How well do first-principles methods describe BaSr2Mn2Si4O14 (C2)?

Volume. Calculations give 12.8 Å³/atom with r²SCAN+U, 13.32 Å³/atom with MACE-MPA-0 (machine-learned potential), 12.67 Å³/atom with PBEsol and 12.78 Å³/atom with r2SCAN. Experiment gives 12.64 Å³/atom (diffraction) and 12.65 Å³/atom (diffraction).